DFT results

When shandite-type Ni₃In₂Se₂ is calculated with r2SCAN meta-GGA, the formation energy per atom is -0.4 eV/atom.

We ran r2SCAN meta-GGA on La₄MnOSe₆ (P6₃mc, No. 186) and found that its formation energy per atom is -2.3 eV/atom.

We ran r2SCAN meta-GGA on Mg₂Te₂O₇ (Cm, No. 8) and found that its formation energy per atom is -1.8 eV/atom.

We ran r2SCAN meta-GGA on LiSrB3S6 (Cc) and found that its formation energy per atom is -1.0 eV/atom.

We ran r2SCAN+rVV10 on Ag₂GeTe₂Se (Cmc2₁, No. 36) and found that its formation energy per atom is -0.1 eV/atom.

When K2PrCl5 (Pnma) is calculated with r2SCAN+rVV10, the formation energy per atom is -2.6 eV/atom.

We ran r2SCAN meta-GGA on AgB₃O₅ (Pna2₁, No. 33) and found that its formation energy per atom is -2.2 eV/atom.

When MgCd₂Se₃ (Imm2, No. 44) is calculated with r2SCAN+rVV10, the formation energy per atom is -1.0 eV/atom.

When alpha-BaCu₂Se₂ is calculated with r2SCAN meta-GGA, the formation energy per atom is -1.1 eV/atom.

We ran r2SCAN meta-GGA on Pr₃RuO₇ (Amm2, No. 38) and found that its formation energy per atom is -2.9 eV/atom.

We ran r2SCAN meta-GGA on BiCuS (P1, No. 1) and found that its formation energy per atom is -0.2 eV/atom.

We ran r2SCAN+U on CaCoF₅ (C2/c, No. 15) and found that its formation energy per atom is -3.1 eV/atom.

We ran r2SCAN+rVV10 on Bi3InS6 (Cmc21) and found that its formation energy per atom is -0.5 eV/atom.

We ran r2SCAN+U on ZnCoAl4O8 (F-43m) and found that its formation energy per atom is -2.9 eV/atom.

We ran r2SCAN meta-GGA on α-Mg₂GeO₄ and found that its formation energy per atom is -2.5 eV/atom.

When Co₂(TeO₃)F₂ (Pnma, No. 62) is calculated with r2SCAN+U, the formation energy per atom is -1.7 eV/atom.

When Ag₂CdSiSeS₃ (Cm, No. 8) is calculated with r2SCAN meta-GGA, the formation energy per atom is -0.5 eV/atom.

We ran r2SCAN+rVV10 on BiCdO₂Cl (P2₁/m, No. 11) and found that its formation energy per atom is -1.4 eV/atom.

We ran r2SCAN+U+rVV10 on FeOCl (Pmmn, No. 59) and found that its formation energy per atom is -1.4 eV/atom. In experiments on it, the formation enthalpy is -414.2 kJ/mol (powder, 298 K, calorimetry).

When MgV2O6 (C2/m) is calculated with r2SCAN meta-GGA, the formation energy per atom is -2.7 eV/atom. Experimentally, it has a formation enthalpy of -2202 kJ/mol (298 K).

We ran r2SCAN+U on MnPd₃O₆ (Cmmm, No. 65) and found that its formation energy per atom is -1.0 eV/atom.

When Ca3ScRhO6 (R-3c) is calculated with r2SCAN meta-GGA, the formation energy per atom is -2.9 eV/atom.

When Co2GeO4 (R-3m) is calculated with r2SCAN+U, the formation energy per atom is -1.6 eV/atom.

When NaFe₃(SO₄)₂(OH)₆ (C2, No. 5) is calculated with r2SCAN+U, the formation energy per atom is -1.5 eV/atom.

When TlAgS (Pnma, No. 62) is calculated with r2SCAN meta-GGA, the formation energy per atom is -0.3 eV/atom. In the lab, it shows a formation enthalpy of -72.91 kJ/mol (298 K, EMF).

When Ni₂O(SO₄) (C2/m, No. 12) is calculated with r2SCAN+U, the formation energy per atom is -1.4 eV/atom.

When Ba₂Cu₂O₅ (Pna2₁, No. 33) is calculated with r2SCAN meta-GGA, the formation energy per atom is -1.7 eV/atom.

We ran r2SCAN meta-GGA on CuMgP₂O₇ (P1̄, No. 2) and found that its formation energy per atom is -2.3 eV/atom.

When Sc₃TiO₆ (P1̄, No. 2) is calculated with r2SCAN+U, the formation energy per atom is -3.7 eV/atom.

When FeAlF₆ (R3̄, No. 148) is calculated with r2SCAN+U, the formation energy per atom is -3.2 eV/atom.

When Na2GeO3 (Cmc21) is calculated with r2SCAN meta-GGA, the formation energy per atom is -1.9 eV/atom.

When Ag₅BiF₈ (I4̄m2, No. 119) is calculated with r2SCAN meta-GGA, the formation energy per atom is -1.6 eV/atom.